Benchmark for strontiofluorite (SrF2)

Static dielectric constant: calculated: LDA 6.632; RPBE 9.08; HSEsol 6.76; revPBE 8.79; r2SCANh 6.51; PBE+D3 7.3; BLYP 7.79; PBE0 7.09; r2SCAN 6.616; PBEsol 7.106; PBE 7.583; r2SCAN0 6.34; B3LYP 7.12; HSE06 7.17 | measured: 6.2; 6.465 (300 K, capacitance at 1 kHz); 6.5 (300 K, at 500 Hz-100 GHz)
Lattice thermal conductivity at 300 K: calculated: r2SCAN 10 W/(m K); PET-MAD-S 1.6+D3(BJ) (machine-learned potential) 9.823 W/(m K); PET-MAD-S 1.6 (machine-learned potential) 8.932 W/(m K); Boltzmann equation in r2SCAN 10.07 W/(m K); PBEsol 8.031 W/(m K); PET-OMat-S (machine-learned potential) 6.098 W/(m K); PET-OMAD-S (machine-learned potential) 7.442 W/(m K) | measured: 8 W/(m K) (thermal conductivity, undoped); 9.035 W/(m K) (thermal conductivity, 300 K); 8.07 W/(m K) (thermal conductivity, single crystal, 300 K)
Shear modulus: calculated: r2SCAN 36 GPa; PBE0 34.7 GPa; BLYP 30.9 GPa; PET-OMAD-S (machine-learned potential) 35.47 GPa; r2SCANh 36 GPa; PET-MAD-S 1.6+D3(BJ) (machine-learned potential) 37.51 GPa; rVV10 33.4 GPa; LDA 37.86 GPa; PBEsol 34.46 GPa; HSE06 34.5 GPa; MS2 36.6 GPa; B3LYP 33.6 GPa; optB88-vdW 33.7 GPa; PBE 31.7 GPa | measured: 34.91 GPa (fluorite, 295 K, Hill average of single-crystal constants, ultrasonic pulse); 34.6 GPa (300 K, Hill average of single-crystal elastic constants); 34.5 GPa